trigonal MoSi₃C₄ (#156)
functional: DFT-PBEsol
remark: doubtful: the average over energy may be far from the value at the Fermi level itself, and can even change the other way
density of states N(E) averaged over approximately EF ± 0.4 eV: 0.312 states/eV per atom

orthorhombic NiFe (#69)
functional: DFT-PBEsol
density of states N(E) averaged over approximately EF ± 0.4 eV: 1.004 states/eV per atom
spin polarisation of the electronic states near the Fermi level: -31.50 %
maximum atom-resolved spin moment: 2.586 μ_B
measured: NiFe (alloy, Fm-3m): ordered moment 2.6 μB (for Fe, neutron diffuse scattering)

monoclinic ordered Sn₀.₁Ge₀.₇Si₀.₂ (#8)
functional: SCAN
density of states N(E) averaged over approximately EF ± 0.4 eV: 0.046 states/eV per atom

orthorhombic IrNiGe₂ (#31), (100) facet, 3.6 Å thin film
functional: DFT-PBE
density of states N(E) averaged over approximately EF ± 0.4 eV: 0.707 states/eV per atom

rock salt hafnium nitride
functional: r2SCAN+rVV10
density of states N(E) averaged over approximately EF ± 0.4 eV: 0.272 states/eV per atom

orthorhombic HfWO₄ (#65), biaxial ε∥ = -1% on (001) ≡ {001}_tet
functional: DFT (LDA)
density of states N(E) averaged over approximately EF ± 0.4 eV: 0.645 states/eV per atom

orthorhombic Hf₂Zr₃C₂N₃ (#71)
functional: DFT-PBEsol
density of states N(E) averaged over approximately EF ± 0.4 eV: 0.248 states/eV per atom

bcc tantalum, substitutional Sc, 1 out of 32
functional: DFT-PBEsol
density of states N(E) averaged over approximately EF ± 0.4 eV: 1.353 states/eV per atom

tetragonal Fe₇Co₄Ni₃ (#123)
functional: DFT-r2SCAN
density of states N(E) averaged over approximately EF ± 0.4 eV: 0.615 states/eV per atom
spin polarisation of the electronic states near the Fermi level: -57.52 %
maximum atom-resolved spin moment: 3.141 μ_B

WC-type niobium nitride, substitutional Ta on the Nb site, x_Ta = 25%
functional: optB88-vdW
density of states N(E) averaged over approximately EF ± 0.4 eV: 0.112 states/eV per atom

pyrite-type NiS2 (Pa-3)
functional: DFT-PBE
density of states N(E) averaged over approximately EF ± 0.4 eV: 0.729 states/eV per atom

monoclinic TaWSi₄ (#12), neutral Ta vacancy, 36 atoms/cell
functional: DFT-PBE
density of states N(E) averaged over approximately EF ± 0.4 eV: 0.291 states/eV per atom

tetragonal TiWO₄ (#113)
functional: DFT-PBE
density of states N(E) averaged over approximately EF ± 0.4 eV: 0.507 states/eV per atom

trigonal W₂MoCrN₄ (#156)
functional: DFT-PBEsol
remark: doubtful
density of states N(E) averaged over approximately EF ± 0.4 eV: 0.500 states/eV per atom

Ge7Si (R3), In substituting for Si, 1 in 4
functional: AM05
remark: doubtful: the average over energy may be far from the value at the Fermi level itself, and can even change the other way
density of states N(E) averaged over approximately EF ± 0.4 eV: 0.191 states/eV per atom

YRh2 (Fd-3m)
functional: DFT-PBEsol
density of states N(E) averaged over approximately EF ± 0.4 eV: 0.696 states/eV per atom

HfNbSnS6 (P3m1), Cl substituting for S (site 5 of 6), 1 in 24
functional: DFT-PBE
remark: doubtful: the average over energy may be far from the value at the Fermi level itself, and can even change the other way
density of states N(E) averaged over approximately EF ± 0.4 eV: 0.226 states/eV per atom

hexagonal Ni₃Cu₃Sn₂ (#187)
functional: DFT-PBEsol
density of states N(E) averaged over approximately EF ± 0.4 eV: 0.522 states/eV per atom

rhombohedral HfNbCN (#160)
functional: DFT-r2SCAN
density of states N(E) averaged over approximately EF ± 0.4 eV: 0.308 states/eV per atom

orthorhombic Ru₅Ni (#31)
functional: rVV10
density of states N(E) averaged over approximately EF ± 0.4 eV: 1.070 states/eV per atom

Ge6SiC (P3m1), Ga substituting for Ge (site 3 of 6), 1 in 24
functional: DFT-r2SCAN
density of states N(E) averaged over approximately EF ± 0.4 eV: 0.103 states/eV per atom

monoclinic ordered Ta₀.₂₅Nb₀.₇₅Se₂ (#10), neutral Se vacancy (site 2 of 4), 24 atoms/cell
functional: DFT-r2SCAN
density of states N(E) averaged over approximately EF ± 0.4 eV: 0.566 states/eV per atom

tetragonal NbC (niobium carbide) (#139), substitutional S on the C site, 25% S doping, +1.6% biaxial strain in the (001) plane
functional: DFT-PBEsol
density of states N(E) averaged over approximately EF ± 0.4 eV: 0.460 states/eV per atom

orthorhombic CoCu₃ (#63)
functional: WC
density of states N(E) averaged over approximately EF ± 0.4 eV: 0.736 states/eV per atom
spin polarisation of the electronic states near the Fermi level: -55.73 %
maximum atom-resolved spin moment: 1.528 μ_B

trigonal Zr₂TiN₃ (#164)
functional: rev-vdW-DF2
density of states N(E) averaged over approximately EF ± 0.4 eV: 0.356 states/eV per atom

monoclinic PtPdTe₂S₂ (#6), substitutional Br on the S site (next to 2 Pd and 1 Pt), 1 out of 8
functional: DFT (LDA)
density of states N(E) averaged over approximately EF ± 0.4 eV: 0.402 states/eV per atom

hexagonal WVSe₂Te₂ (#187)
functional: rVV10
density of states N(E) averaged over approximately EF ± 0.4 eV: 0.314 states/eV per atom
spin polarisation of the electronic states near the Fermi level: -25.16 %
maximum atom-resolved spin moment: 0.875 μ_B

monoclinic Hf₅C₂N₃ (#12), substitutional S on the N site (site 2 of 2), 1 out of 9
functional: DFT-PBEsol
density of states N(E) averaged over approximately EF ± 0.4 eV: 0.238 states/eV per atom

rhombohedral Li₂NbOsO₆ (#148)
functional: DFT (LDA)
density of states N(E) averaged over approximately EF ± 0.4 eV: 0.514 states/eV per atom
maximum atom-resolved spin moment: 0.010 μ_B

cubic Ti₄CN₃ (#221)
functional: DFT-PBE
density of states N(E) averaged over approximately EF ± 0.4 eV: 0.375 states/eV per atom

HfTaC2 (R-3m)
functional: WC
density of states N(E) averaged over approximately EF ± 0.4 eV: 0.265 states/eV per atom

Sn3Ge5 (Pmc21), As substituting for Ge (site 4 of 5), 5% As
functional: DFT-PBE
density of states N(E) averaged over approximately EF ± 0.4 eV: 0.141 states/eV per atom